First-principles data

## Cs2 F6 Li1 N1 (No. 225), at a pressure of 9 GPa
GLLB-SC results
conduction-band effective mass: 2.25 m_0

## Co5 Ir1 (No. 123)
r²SCAN results
enthalpy of formation: 0.03 eV per atom

## Co1 Ni2 Pt1 Ru2 (No. 99)
PBEsol results
enthalpy of formation: 0.07 eV per atom

## Cd2SnGeSb4 (Ama2)
MACE-MPA-0 (machine-learned potential) results
remark: without LO-TO splitting
top zone-centre optical mode: 179 cm-1

## ordered Ag3Al0.5Ga1.5 (No. 8)
r²SCAN results
remark: doubtful
D(E) averaged from about 0.2 eV below to about 0.2 eV above E_F: 0.319 states/eV per atom

## VSn3S5Se3 (Cm)
r²SCAN results
ρ: 4.626 g/cm^3
⟨d_NN⟩: 2.508 Å
a-axis length: 12.57 Å
b: 7.643 Å
c: 7.259 Å
conventional unit cell angle β: 124.1 degrees

## C22H24S2 (No. 2), at a pressure of 0.5 GPa
HSE06+D3 results
theoretical E_g^dir: 3.488 eV

## Cd2Sn2ZnSe5 (R3m), at 4.5 GPa
vdW-DF2 results
D(E) averaged from about 0.2 eV below to about 0.2 eV above E_F: 0.117 states/eV per atom

## Ba1 Cu1 La1 Mg2 (No. 123)
HSE06 results
remark: doubtful: it includes the strain energy of another functional's geometry
enthalpy of formation: 0.03 eV per atom

## Y3ScO6 (R3)
HSE06 results
theoretical E_g^dir: 6.317 eV

## Co2 Cu1 I1 O6 (No. 146)
r²SCAN results
atomic volume: 10.8 Å³ per atom

## C5H10N2O6 (P21), at 8 GPa
rVV10 results
remark: doubtful: the cell isn't fully relaxed
atomic volume: 7.1 Å³ per atom
observed: C5H10N2O6 (P21) at ambient pressure: volume 9.01 Å³/atom (80 K, diffraction)

## Cd2 Ga1 Li1 S4 (No. 82)
MACE-MPA-0 (machine-learned potential) results
remark: without LO-TO splitting
top zone-centre optical mode: 369 cm-1

## Cr8 Nb3 Zn1 (No. 156)
HSE06 results
theoretical E_g: 0.00 eV

## Co3 Ni1 Ru2 (No. 6)
optPBE-vdW results
remark: doubtful: it includes the strain energy of another functional's geometry
enthalpy of formation: 0.11 eV per atom

## Ag1 Ca2 Sc1 Te4 (No. 10)
MS2 results
remark: doubtful: it includes the strain energy of another functional's geometry
enthalpy of formation: -1.19 eV per atom